| Formula | Space group | System | Functional | Remark | Result | measured |
|---|---|---|---|---|---|---|
| Cs1 F1 | - | nanosheet, on the lattice of TlF | HSE06@PBE | - | electron affinity 0.62 eV | - |
| F3 In1 | #221 | - | revPBE | - | volume 18.7 Å³ per atom | F3 In1 (R-3c): volume 15.19 Å³/atom (diffraction) |
| 2H-SiC | P63mc | +1.5% biaxial strain in the (0001) plane | GGA-PBE | - | energy relative to the unstrained cell 8.196 meV/atom; mean in-plane stress, positive in tension 8.247 GPa | - |
| CoPd3 | P-6m2 | at 2 GPa | optB88-vdW | - | computed band gap 0.00 eV | - |
| alpha-cristobalite GeO2 | P41212 | - | r2SCAN0 | - | computed band gap 6.27 eV | GeO2 (rutile, P42/mnm): band gap 4.6 eV (single crystal, spectroscopic ellipsometry) |
| Ba1 Pb2 S6 Sr1 | #121 | at 3 GPa | LDA | doubtful | density of states within about 0.2 eV of the Fermi level 0.097 states/eV per atom | - |
| C2 Nb1 Sc1 | #123 | - | GGA-PBE | - | density of states within about 0.2 eV of the Fermi level 0.176 states/eV per atom; mean Fermi velocity 4.637 10⁵ m/s | - |
| Sb2 Se1 Te2 | - | nanosheet | HSE | doubtful | ionization potential 5.88 eV | - |
| O3 Pb1 Sn1 | #221 | at 10 GPa | PW91 | - | volume 13.1 Å³ per atom | O3 Pb1 Sn1 (Fd-3m) at ambient pressure: volume 15.39 Å³/atom (diffraction) |
| CdSn5O6 | Pmm2 | -4.5% biaxial strain in the (001) plane | PBE+D3(BJ) | - | density of states within about 0.4 eV of the Fermi level 0.129 states/eV per atom; energy relative to the unstrained cell 39.74 meV/atom; mean in-plane stress, positive in tension -9.167 GPa | - |
| AlGaO3 | R-3 | - | GGA-PBE | - | computed band gap 3.77 eV | AlGaO3 (alloy, R-3c): band gap 6.45 eV (film, XPS energy-loss onset) |
| Al1 Ga1 In3 P5 | #44 | +5.4% shear strain between [100] and [010] | GGA-PBEsol | - | hole mass (harmonic mean over directions) 0.179 m_e; energy relative to the unstrained cell 5.374 meV/atom; shear stress 1.373 GPa | - |
| SnHgSeTe | R3m | - | PBE+D3(BJ) | doubtful | density of states within about 0.2 eV of the Fermi level 0.176 states/eV per atom | - |
| Al3 Au1 La1 | #107 | - | r²SCAN | - | lowest optical phonon at the zone centre (negative if imaginary) 83.92 cm⁻¹ | - |
| Co3 Fe1 Mn1 Ni3 | #166 | - | WC | - | net moment 1.35 μB per atom | - |
| C4 Ta1 Ti6 V1 | #8 | at 9 GPa | GGA-PBE | - | density of states within about 0.4 eV of the Fermi level 0.620 states/eV per atom | - |